DFT results

Crystal	Space group	Case	Theory	Remark	Result	measured
MoNb	P4/mmm	-	PBE	without LO-TO splitting	maximum zone-center phonon frequency (no LO-TO splitting) 247 1/cm	-
TiSn2S6	-	sheet	TPSS	-	calculated smallest valence-to-conduction band gap at the same k-point 1.061 eV	-
rock-salt AgBr	Fm-3m	pressure: 1 GPa	r2SCAN	-	cell parameter a 5.743 angstrom; ρ 6.583 g/cm3; mean nearest-neighbour distance 2.872 angstrom; d_min(Ag–first shell) 2.872 angstrom; maximum first-shell Ag–neighbour separation r_max 2.872 angstrom; volume change -2.059 %	AgBr (cubic, Fm-3m) at ambient pressure: density = 6473 kg/m³ (293 K); AgBr (fcc, Fm-3m) at ambient pressure: a = 5.77 Å
Ag5PS4Cl2	Amm2	+3% [001] uniaxial strain	PBEsol	-	electron effective mass m* 0.23 m0	-
InN	-	-2.25% biaxial (10-10) strain at constant perpendicular cell length	PET-MAD-S 1.6+D3(BJ) (machine-learned potential)	-	wavenumber of the lowest-lying optical phonon at the Brillouin zone centre (negative if imaginary) 84.01 1/cm	-
TaNbCN	P3m1	+2.4% biaxial strain in the (0001) plane, other dimensions held	optB88-vdW	-	electronic density of states near the Fermi level (within about 0.2 eV) 0.671 states/eV per atom	-
Cs4MnNi3F12	R-3m	-	r2SCAN	-	net spin moment 0.55 Bohr magnetons per atom	-
Sr3Fe2O5Br2	I4/mmm	+1.5% biaxial strain in the (001) plane	optB88-vdW	not the ground state	electronic density of states near the Fermi level (within about 0.4 eV) 0.338 states/eV per atom; spin polarization near the Fermi level -23.58 %; largest single-site spin moment (m_max) 3.345 μB	unstrained Sr3Fe2O5Br2 (I4/mmm): ordered moment = 4.08 μB (for Fe, 4 K, neutron powder diffraction)
RuIr	P-6m2	(0001)-plane biaxial strain: -3%	rev-vdW-DF2	-	volume per atom 13.3 Å3/atom	-
AuCuSn2	P-3m1	-	PBEsol	-	compression modulus 93 GPa	-
Ga7AlP3As5	Cm	-1.6% biaxial strain in the (001) plane	PBE0@PBE	-	calculated band gap 2.44 eV	-
HfZr2CN2	P3m1	-	optB88-vdW	doubtful: it includes the strain energy of another functional's geometry	enthalpy of formation -1.84 eV/atom	-